{"compound": "Co2MgZr2", "space_group": "Immm", "method": "r2SCAN meta-GGA", "volume [Å³/atom]": 16.9}
{"compound": "Ag3BrSe3Te", "space_group": "R3m", "method": "r²SCAN+rVV10", "volume [Å³/atom]": 27.8}
{"compound": "Zn2P2S6", "space_group": "R-3", "method": "r²SCAN+rVV10", "volume [Å³/atom]": 19.7}
{"compound": "Br5FeRbSr", "space_group": "C2/c", "method": "r²SCAN+U+rVV10", "volume [Å³/atom]": 36.7}
{"compound": "TaTe4Ti", "space_group": "P-3m1", "method": "r²SCAN+rVV10", "volume [Å³/atom]": 27.3}
{"compound": "Cu4Ni4Zn", "space_group": "I4/mmm", "method": "r2SCAN meta-GGA", "volume [Å³/atom]": 11.1}
{"compound": "CuRhRuSi", "space_group": "F-43m", "method": "r2SCAN meta-GGA", "volume [Å³/atom]": 12.4}
{"compound": "LaSc2Pd9", "space_group": "P4/mmm", "method": "r2SCAN meta-GGA", "volume [Å³/atom]": 16.6}
{"compound": "FrCaP", "space_group": "P4/nmm", "method": "r²SCAN+rVV10", "volume [Å³/atom]": 35.1}
{"compound": "Ho2Ni2Sn", "space_group": "P4/mbm", "method": "r2SCAN meta-GGA", "volume [Å³/atom]": 19.2}
{"compound": "Br6CaErRb", "space_group": "P-31c", "method": "r²SCAN+rVV10", "volume [Å³/atom]": 36.9}
{"compound": "CaCu3Ga2Ta2O12", "space_group": "Pn-3", "method": "r2SCAN meta-GGA", "volume [Å³/atom]": 10.4}
{"compound": "AsC3Nb4", "space_group": "P6_3/mmc", "method": "r2SCAN meta-GGA", "volume [Å³/atom]": 12.7}
{"compound": "BaGaPtZn", "space_group": "R3m", "method": "r2SCAN meta-GGA", "volume [Å³/atom]": 24.5}
{"compound": "F6FeFrMg", "space_group": "Imma", "method": "r²SCAN+U", "volume [Å³/atom]": 15.6}
{"compound": "pyridine iodine monochloride", "space_group": "P-1", "method": "r²SCAN+rVV10", "volume [Å³/atom]": 13.8, "observed": "volume = 14.76 Å³/atom (295 K, diffraction)"}